{"formula": "SrPbHf2O6", "sg": "No. 44", "xc": "DFT (r2SCAN)", "computed smallest direct gap [eV]": 4.166}
{"formula": "Li2ZnBr3Cl", "sg": "No. 8", "xc": "SG4", "mean atomic volume [Å³/atom]": 26.3}
{"formula": "IrCo7", "sg": "No. 225", "case": "in the IrRh7 lattice", "xc": "DFT-PBEsol", "density of states within about 0.2 eV of the Fermi energy [states/eV per atom]": 1.416, "spin polarization near EF [%]": -71.51, "maximum local spin moment [Bohr magnetons]": 1.935}
{"formula": "ordered LiScS0.5Te1.5", "sg": "No. 5", "xc": "DFT-PBEsol", "mean atomic volume [Å³/atom]": 29.7}
{"formula": "ordered CdS0.5Se0.25Te0.25", "sg": "No. 38", "xc": "vdW-DF-C09", "min. optical phonon freq. at Γ (imag. as negative) [1/cm]": 23.17}
{"formula": "La2InNiB2N2", "sg": "No. 115", "xc": "DFT-PBEsol", "min. optical phonon freq. at Γ (imag. as negative) [1/cm]": 51.45}
{"formula": "ordered In0.2Al0.8P0.2As0.8", "sg": "No. 160", "xc": "PET-OMAD-S (machine-learned potential)", "mean atomic volume [Å³/atom]": 23.4}
{"formula": "VW2Mo5", "sg": "No. 139", "xc": "DFT-PBEsol", "min. optical phonon freq. at Γ (imag. as negative) [1/cm]": 142.5}
{"formula": "Sr2YLaIr", "sg": "No. 123", "xc": "DFT-PBEsol", "bulk resistivity × MFP, basal plane [10⁻¹⁶ Ω m²]": 33.17, "ρ0λ along c [10⁻¹⁶ Ω m²]": 27.99, "Poisson's ratio from the Hill-averaged bulk and shear moduli": 0.309, "speed of sound (longitudinal, polycrystalline) [km s⁻¹]": 3.368, "vt (polycrystal) [km s⁻¹]": 1.771, "ΘD (elastic) [K]": 176.6}
{"formula": "Rh3PtAl4", "sg": "No. 47", "case": "P = 1.5 GPa", "xc": "DFT (r2SCAN)", "min. optical phonon freq. at Γ (imag. as negative) [1/cm]": 98.10}
{"formula": "BaAgGa3", "sg": "No. 107", "xc": "DFT-PBEsol", "elastic stiffness constant C33 [GPa]": 85.88, "elastic stiffness constant C44 [GPa]": 36.65, "Poisson's ratio from the Hill-averaged bulk and shear moduli": 0.289, "speed of sound (longitudinal, polycrystalline) [km s⁻¹]": 3.728, "vt (polycrystal) [km s⁻¹]": 2.031, "ΘD (elastic) [K]": 239.8}
{"formula": "Sn3SSe2Te3", "sg": "No. 156", "xc": "rev-vdW-DF2", "mean atomic volume [Å³/atom]": 28.4}
{"formula": "SiO2", "sg": "C2221", "case": "at 2 GPa", "expt.": "SiO2 (phase not stated) at ambient pressure: bulk modulus = 38 GPa (silica)", "xc": "PET-OMAD-S (machine-learned potential)", "K0 [GPa]": 31}
{"formula": "GaAl2As2Sb", "sg": "Cm", "xc": "rev-vdW-DF2", "electron effective mass [m0]": 0.06}
{"formula": "RbK3Na2P2", "sg": "P3m1", "case": "on the lattice of RbK3Na2As2", "xc": "LC-ωPBE", "computed smallest direct gap [eV]": 5.024}
{"formula": "ordered PtTe0.25S0.75", "sg": "No. 6", "xc": "DFT (LDA)", "computed band gap Eg [eV]": 0.00}
{"formula": "Sc2SiS", "sg": "R-3m", "xc": "hybrid DFT (HSE06)", "ΘD (elastic) [K]": 483.4}
{"formula": "ordered K0.5Na0.5CN", "sg": "No. 26", "xc": "DFT-PBEsol", "ΔHf [eV/atom]": -0.12}
{"formula": "BaSrMgB2O6", "sg": "No. 8", "xc": "mTASK", "electron effective mass [m0]": 1.21}
{"formula": "Ni3In2Bi", "sg": "No. 191", "xc": "r²SCAN+rVV10", "mean atomic volume [Å³/atom]": 17.4}
{"formula": "HfRh2Zn", "sg": "No. 225", "case": "in the HfAu2Zn lattice", "xc": "DFT (r2SCAN)", "density of states within about 0.2 eV of the Fermi energy [states/eV per atom]": 0.317, "mean Fermi speed [10⁵ m/s]": 3.877, "Drude plasma energy ħω_p averaged over directions [eV]": 2.746, "ρ0λ averaged over transport directions [10⁻¹⁶ Ω m²]": 34.71}
{"formula": "1T-hafnium diselenide", "case": "(0001)-plane biaxial strain: -0.75%", "xc": "DFT (LDA)", "E_strained − E_unstrained [meV/atom]": 1.596, "average in-plane stress (σxx + σyy)/2 (tensile > 0) [GPa]": -1.073}
{"formula": "ordered Sc0.5In0.5N", "sg": "No. 166", "case": "P = 6 GPa", "xc": "revTPSS", "mean atomic volume [Å³/atom]": 11.8}
{"formula": "TiPt5P", "sg": "No. 123", "case": "shear strain of +1.5% between the [110] and [001] directions", "xc": "DFT (r2SCAN)", "density of states within about 0.2 eV of the Fermi energy [states/eV per atom]": 0.571, "E_strained − E_unstrained [meV/atom]": 0.615, "shear stress τ [GPa]": 0.860}
{"formula": "Mg3VO4", "sg": "No. 13", "case": "(100)-plane biaxial strain: -2.4%", "xc": "hybrid DFT (HSE06)", "mean atomic volume [Å³/atom]": 9.1}
{"formula": "Ti5Nb3", "sg": "P4/mmm", "xc": "WC", "density of states within about 0.2 eV of the Fermi energy [states/eV per atom]": 1.803}
{"formula": "Sc2HfTe4", "sg": "No. 65", "xc": "hybrid DFT (HSE06)", "ΔHf [eV/atom]": -1.21}
{"formula": "ordered Rb0.5Na0.5LiSe", "sg": "No. 99", "xc": "DFT-PBEsol", "remark": "without LO-TO splitting", "highest optical phonon frequency at Γ [1/cm]": 391}
{"formula": "Rh5Cd", "sg": "P4/mmm", "case": "+2.4% uniaxial strain along [110]", "xc": "PET-OMAD-S (machine-learned potential)", "remark": "without LO-TO splitting", "highest optical phonon frequency at Γ [1/cm]": 234}
{"formula": "CuGaGe2O6", "sg": "No. 146", "xc": "DFT-PBEsol", "min. optical phonon freq. at Γ (imag. as negative) [1/cm]": 96.00}
{"formula": "LiNbO3-type MgTiO3", "sg": "R3c", "case": "-1% uniaxial strain along [0001]", "expt.": "unstrained MgTiO3 (R-3): volume = 10.26 Å³/atom (diffraction)", "xc": "DFT (r2SCAN)", "mean atomic volume [Å³/atom]": 10.1}
{"formula": "TiCo5", "sg": "No. 65", "case": "in the TiIr5 lattice", "xc": "DFT (LDA)", "remark": "doubtful", "density of states within about 0.2 eV of the Fermi energy [states/eV per atom]": 1.350, "spin polarization near EF [%]": -65.46, "maximum local spin moment [Bohr magnetons]": 1.583}